DFT results

* orthorhombic platinum monosilicide (Pnma, #62), (001) surface, 6.0-Å-thick slab: DFT-PBE work function 4.7 eV [experimental value: PtSi (Pnma): work function = 5.4 eV (300 K)]
* calcium subnitride (Ca₂N), slab model of the (11-20) surface, t ≈ 9 Å, outermost Ca atoms replaced with Mg: DFT-PBEsol work function 3.3 eV
* trigonal tellurium, (0001) surface, 10.0-Å-thick slab: WC work function 4.4 eV [experimental value: Te (P3121): work function = 4.95 eV]
* hexagonal MoPI (P6₃mc, #186), nanosheet, 1-layer: DFT (LDA) (remark: doubtful) work function 3.6 eV
* trigonal HfSeTe (P-3m1, #164), nanosheet, 2-layer stack: DFT (LDA) work function 5.0 eV
* tetragonal Pt₃W (I4/mmm, #139), (100) surface, 3.9-Å-thick slab: DFT-PBE work function 5.5 eV
* α-AgF2 (Pbca), sheet, 2 layers: rev-vdW-DF2 work function 7.1 eV
* hexagonal Pd₆GeSi₂ (P-62m, #189), (10-10) surface, 22.7-Å-thick slab: optB88-vdW work function 4.7 eV
* metallic lithium (Li), slab model of the (11-20) surface, t ≈ 8 Å, outermost Li atoms replaced with Ag: DFT-PBEsol work function 4.1 eV
* orthorhombic CoFeB (Fmmm, #69), (110) surface, 5.3-Å-thick slab: DFT-PBEsol work function 4.5 eV
* tetragonal CdTi₂ (I4/mmm, #139), (110) surface, 6.1-Å-thick slab: DFT-PBE work function 3.7 eV
* rock-salt indium(III) nitride, (001) surface, 7.0-Å-thick slab: DFT-PBE (remark: doubtful) work function 4.2 eV
* orthorhombic silver(I) selenide (Ag₂Se) (P2₁2₁2₁, #19), (001) surface, 15.4-Å-thick slab: DFT-PBEsol work function 5.2 eV
* monoclinic NiRuSi₂ (P2₁, #4), (100) surface, 13.7-Å-thick slab: DFT-HSE06 (remark: doubtful) work function 4.4 eV
* D019 SnNi₃, (0001) surface, 6.3-Å-thick slab: RPBE work function 4.5 eV
* tetragonal HfTiCN (P4/mmm, #123), (110) surface, 6.7-Å-thick slab: DFT-PBEsol work function 3.2 eV